DFT results

PET-OMAD-S (machine-learned potential) run on orthorhombic AlInBSb₃ (space group Pmn2₁) finished: θ_D from the mean sound velocity = 254.1 K
r²SCAN+D3(BJ) run on monoclinic GaAlTe₃ (space group P2₁/m) finished: lowest optical phonon frequency at Γ (imaginary shown as negative) = 17.20 cm-1
SCAN+rVV10 run on bismuthinite (bismuth trisulfide), ε_[001] = -2.4%, uniaxial finished: V/N = 24.9 A^3/atom; vs measured: unstrained Bi2S3 (Pnma): volume = 24.91 Å³/atom (diffraction)
GGA-PBEsol run on Ta3WCo2 (space group Fmm2), -0.75% biaxial strain in the (001) plane finished: lowest optical phonon frequency at Γ (imaginary shown as negative) = 93.23 cm-1
PBEsol+D3 run on tetragonal Cu₂AgAsTe₄ (space group I-42m) (remark: doubtful: it includes the strain energy of another functional's geometry) finished: formation energy per atom = 0.07 eV atom⁻¹
r²SCAN run on monoclinic Zn₃CdTeSe₃ (space group Pm) (remark: without LO-TO splitting) finished: maximum zone-center phonon frequency (no LO-TO splitting) = 214 cm-1
HISS run on rhombohedral SnPbTe₂ (space group R3m), ε_[1-100] = -2.4%, uniaxial finished: theoretical energy gap = 0.51 eV
r²SCAN run on rhombohedral MoVTa₂C₄ (space group R3m) finished: V/N = 10.4 A^3/atom
HSE run on tetragonal In₂ZnSc (space group P4/mmm) (remark: doubtful: it includes the strain energy of another functional's geometry) finished: formation energy per atom = -0.38 eV atom⁻¹
LDA run on monoclinic Zn₂MgC₃N₆ (space group C2/m) finished: conduction-band effective mass = 0.75 m₀
r²SCAN+D3(BJ)-ATM run on TiIrCdAl (space group F-43m) finished: formation energy per atom = -0.52 eV atom⁻¹
r²SCAN+SOC run on rhombohedral Zn₂CaSi (space group R-3m) finished: formation energy per atom = -0.17 eV atom⁻¹
MACE-MPA-0 (machine-learned potential) run on monoclinic ordered Na₀.₄K₀.₆Br (space group C2/m) (remark: without LO-TO splitting) finished: maximum zone-center phonon frequency (no LO-TO splitting) = 142 cm-1
GGA-PBEsol run on tetragonal AgIrTi₄ (space group P4/mmm) finished: basal-plane ρλ = 13.86 10⁻¹⁶ Ω m², ρλ along the c-axis = 22.45 10⁻¹⁶ Ω m², Voigt-Reuss-Hill Poisson ratio ν_VRH = 0.293, polycrystalline longitudinal elastic wave velocity v_l = 5.401 km/s, transverse sound velocity v_t of the polycrystalline aggregate = 2.920 km/s, θ_D from the mean sound velocity = 385.9 K
GGA-PBEsol run on tetragonal SrCaSb (space group I4/mmm) (remark: without LO-TO splitting) finished: maximum zone-center phonon frequency (no LO-TO splitting) = 182 cm-1
rVV10 run on orthorhombic CuC₂As₃ (space group Cmcm) finished: V/N = 16.8 A^3/atom
rVV10 run on rhombohedral Sn₂ZrS₆ (space group R-3) finished: V/N = 23.8 A^3/atom
HISS run on EuAg5 (space group F-43m) finished: theoretical energy gap = 0.00 eV
r²SCAN run on orthorhombic Al₂CoY (space group Cmcm) finished: ρ = 4.748 g/cm³, mean distance to the closest neighbouring atom = 2.535 Å, lattice parameter a = 4.006 Å, b lattice parameter = 10.12 Å, length of lattice vector c = 6.964 Å, average nearest-neighbor distance at the 9-coordinate Co site = 2.626 Å
PET-MAD-S 1.6 (machine-learned potential) run on tetragonal ordered Mg₀.₂₅Hg₀.₇₅Te (space group P-4m2) finished: formation energy per atom = -0.43 eV atom⁻¹
GGA-PBEsol run on monoclinic AgSeO₃ (space group P2₁/m), keeping the AgTeO₃ lattice (remark: without LO-TO splitting) finished: maximum zone-center phonon frequency (no LO-TO splitting) = 785 cm-1
LAK run on rhombohedral Cu₃AuMg₂ (space group R-3m) finished: V/N = 15.8 A^3/atom
GGA-PBEsol run on Cu2GaZn3 (space group P-4m2) finished: lowest optical phonon frequency at Γ (imaginary shown as negative) = 76.42 cm-1, basal-plane ρ_e-ph at 300 K = 6.062 uOhm cm, phonon-limited electrical resistivity ρ_c at 300 K = 6.519 uOhm cm, electron-phonon interaction constant lambda = 0.471, electron MFP at 300 K = 12.43 nm
r²SCAN run on In4AlP5 (space group R3m) (remark: without LO-TO splitting) finished: maximum zone-center phonon frequency (no LO-TO splitting) = 439 cm-1